Simulation summary

TaHfGe (Fmmm, no. 69); DFT-PBEsol; ΔHf -0.54 eV/atom
LiCsO2Cl (Cm, no. 8); SevenNet-0 (machine-learned potential); B0 15 GPa
Ti3Ru4Cu (Pmmm); LAK (remark: doubtful: it includes the strain energy of another functional's geometry); ΔHf -0.55 eV/atom
Zn4SnSe5 (Imm2, no. 44); DFT-r2SCAN; minimum optical phonon frequency ω_min at the Γ point (imaginary modes negative) 22.47 cm-1
fluorite-type strontium chloride; HSE06+D3; calculated direct gap Eg,dir 6.831 eV; vs measured: band gap = 7.5 eV
IrCoRu2Mo2Si6 (Fmm2, no. 42); DFT-PBEsol; electronic DOS in a window of about ±0.4 eV centered on the Fermi energy 0.452 states/eV per atom
CuMgP (P4/nmm, no. 129); DFT-PBEsol; B0 100 GPa
InB3P3Sb (R3m, no. 160); PET-OMAD-S (machine-learned potential); Hill shear modulus 57.17 GPa; Young's modulus (Voigt–Reuss–Hill average) 144.9 GPa; elastic stiffness c11 167.6 GPa; elastic stiffness c12 49.20 GPa; elastic stiffness c13 71.52 GPa; elastic stiffness c33 234.1 GPa
La2CuAsS5 (Ima2); DFT-HSE06; ΔHf -1.47 eV/atom
Al2Te5 (Cmc21, no. 36); mBEEF; calculated Eg 1.35 eV
BaSrNI (P-3m1, no. 164); PET-MAD-S 1.6 (machine-learned potential); volume per atom 29.2 A^3/atom
Al5ScN6 (P3m1, no. 156); DFT-PBEsol; volume per atom 11.0 A^3/atom
Pt2Mo-type VNi2 (Immm), -2.4% biaxial strain in the (001) plane; DFT (LDA); electronic DOS in a window of about ±0.2 eV centered on the Fermi energy 0.791 states/eV per atom; average vF 3.676 10⁵ m/s
SnInRu2 (P4/mmm, no. 123); LAK; calculated Eg 0.00 eV
GaInPSb (P3m1, no. 156); r²SCAN+D3(BJ); volume per atom 26.8 A^3/atom
Ba2SrV2O8 (R-3m); DD-r²SCANH; calculated direct gap Eg,dir 7.001 eV
Pt3Ti2Ca (P4/mmm, no. 123); DFT-PBEsol; density ρ 11.52 g/cc; mean nearest-neighbor separation 2.727 Å; a-axis lattice constant 3.193 Å; lattice constant c 10.20 Å; mean radius of the first coordination shell around the platinum site 2.796 Å
FeAgI4 (I-4, no. 82); DFT-r2SCAN (remark: not the ground state); ΔHf -0.51 eV/atom
GaPt2Zr2P (I-42d, no. 122); PET-OMat-S (machine-learned potential); minimum optical phonon frequency ω_min at the Γ point (imaginary modes negative) 73.60 cm-1; average κL at 300 K 4.639 W/m·K; κph(300 K) perpendicular to the c axis 4.966 W/m·K; lattice thermal conductivity parallel to c (300 K) 3.983 W/m·K; isotopically pure lattice thermal conductivity κ_pure at 300 K, averaged over x, y and z 4.703 W/m·K
alpha-mercury sulfide, (0001) plane strained biaxially by +2%; rev-vdW-DF2; strain energy 1.809 meV per atom; mean in-plane stress (negative in compression) 0.567 GPa
Ti3HfCu2 (P4/mmm), on the lattice of Sc3HfCu2; PBEsol+DMFT; largest lasting magnetic moment of any d shell in the paramagnetic regime 0.893 μ_B; largest instantaneous d-shell magnetic moment 1.843 μ_B; mass enhancement factor 1.590
CaCs2Cl4 (I4/mmm, no. 139); DD-RSH-CAM; calculated Eg 8.70 eV
ZnHgCd2Se3S (Pmm2, no. 25), (001) plane strained biaxially by -1.2%; DFT-PBEsol; strain energy 1.199 meV per atom; mean in-plane stress (negative in compression) -0.627 GPa
Ag4PtPd4 (I4/mmm, no. 139), uniaxially strained by +1% along [001]; DFT-r2SCAN; volume per atom 15.9 A^3/atom
Ce2N2Te (P-3m1); WC; calculated direct gap Eg,dir 0.377 eV
Ba4SiGe (R-3m); DFT (LDA); volume per atom 38.7 A^3/atom
Ba2Sc2Ag2Te5Se (Amm2); DFT-r2SCAN; CBM effective mass 0.64 m₀
NbLaCa2O6 (R3, no. 146); DFT-PBEsol; volume per atom 14.1 A^3/atom
MoP2 (C2/m), on the lattice of NbP2; SG4; electronic DOS in a window of about ±0.2 eV centered on the Fermi energy 0.332 states/eV per atom
Sn3AlPd2 (Pn-3m, no. 224); DFT (LDA) (remark: doubtful: it includes the strain energy of another functional's geometry); enthalpy of mixing ΔH_mix from the Fm-3m end members PdAl2 and PdSn2 27.86 meV per atom
pyrite-type platinum diantimonide, (001) plane strained biaxially by -0.75%; DFT-HSE06; volume per atom 22.3 A^3/atom; vs measured: unstrained PtSb2 (Pa-3): volume = 22.28 Å³/atom (diffraction)
Ag4BC (P4/mmm, no. 123); r²SCAN+rVV10; electronic DOS in a window of about ±0.4 eV centered on the Fermi energy 0.455 states/eV per atom